First-principles data

* chalcopyrite CuInSe2 (space group I-42d), +0.75% biaxial strain in the (001) plane: GGA-PBEsol (remark: without LO-TO splitting) highest zone-center phonon 208 cm-1 [experiment: unstrained CuInSe2 (I-42d): highest zone-centre phonon 212 cm⁻¹ (unpolarised far-infrared reflectivity)]
* PdFe5 (space group P-3m1): EAM (force field) (remark: without LO-TO splitting) highest zone-center phonon 252 cm-1
* rock salt ZrN (space group Fm-3m): LDA (remark: without LO-TO splitting) highest zone-center phonon 515 cm-1
* hexagonal Na3Sb (space group P63/mmc): GGA-PBEsol (remark: without LO-TO splitting) highest zone-center phonon 204 cm-1
* zinc-blende ZnS (space group F-43m), +1.2% biaxial strain in the (001) plane: GGA-PBE (remark: without LO-TO splitting) highest zone-center phonon 256 cm-1 [experiment: unstrained ZnS (F-43m): highest zone-centre phonon 277.5 cm⁻¹ (16 K, Raman scattering)]
* Sn2SSe (space group Pmn21): r²SCAN+rVV10 (remark: without LO-TO splitting) highest zone-center phonon 265 cm-1
* Al3PAs2 (space group P3m1), (0001) in-plane biaxial strain of -0.5%: GGA-PBEsol (remark: without LO-TO splitting) highest zone-center phonon 428 cm-1
* 2H-SiC (space group P63mc), uniaxial [0001] strain of -1%: GGA-PBE (remark: without LO-TO splitting) highest zone-center phonon 831 cm-1 [experiment: unstrained SiC (3-layer polytype, F-43m): highest zone-centre phonon 795 cm⁻¹ (Raman)]
* Ta3HfC2N2 (space group P3m1): SevenNet-l3i5 (machine-learned potential) (remark: without LO-TO splitting) highest zone-center phonon 484 cm-1
* TaSiC2 (space group P63mc): PET-OMAD-S (machine-learned potential) (remark: without LO-TO splitting) highest zone-center phonon 744 cm-1
* AlIn2Sb3 (space group I-4m2): GGA-PBEsol (remark: without LO-TO splitting) highest zone-center phonon 304 cm-1
* Sn2ZrPbO6 (space group Fm-3m): MACE-MPA-0 (machine-learned potential) (remark: without LO-TO splitting) highest zone-center phonon 781 cm-1
* rorisite (CaFCl): SevenNet-l3i5 (machine-learned potential) (remark: without LO-TO splitting) highest zone-center phonon 326 cm-1
* GaInS2 (space group R3m), (0001) in-plane biaxial strain of -1%: MACE-MPA-0+D3(BJ) (machine-learned potential) (remark: without LO-TO splitting) highest zone-center phonon 329 cm-1
* HfAl2SrO6 (space group R32): GGA-PBE (remark: without LO-TO splitting) highest zone-center phonon 762 cm-1
* Ta2Sr2O7 (space group Fd-3m): GGA-PBE (remark: without LO-TO splitting) highest zone-center phonon 831 cm-1
* ZrHfO4 (space group P-4m2): GGA-PBEsol (remark: without LO-TO splitting) highest zone-center phonon 649 cm-1
* LaCuOS (space group P4/nmm): PET-MAD-S 1.6 (machine-learned potential) (remark: without LO-TO splitting) highest zone-center phonon 461 cm-1
* MnSnO3 (space group R3c): rigid-ion Morse (force field) (remark: without LO-TO splitting) highest zone-center phonon 799 cm-1
* HgSiNAs (space group P3m1): PET-OMAD-S (machine-learned potential) (remark: without LO-TO splitting) highest zone-center phonon 912 cm-1
* Cu2Al3 (space group P-3m1), +1.6% biaxial strain in the (0001) plane, other dimensions held: r²SCAN (remark: without LO-TO splitting) highest zone-center phonon 353 cm-1
* MnFe2Pd3Ni6 (space group Pmm2): MACE-MPA-0 (machine-learned potential) (remark: without LO-TO splitting) highest zone-center phonon 249 cm-1
* rhombohedral perovskite CsGeCl3: GGA-PBE (remark: without LO-TO splitting) highest zone-center phonon 226 cm-1 [experiment: highest zone-centre phonon 237 cm⁻¹ (powder, unpolarised Raman)]
* ZnCuS2 (space group P3m1), (0001) in-plane biaxial strain of +3%: PET-MAD-S 1.6 (machine-learned potential) (remark: without LO-TO splitting) highest zone-center phonon 314 cm-1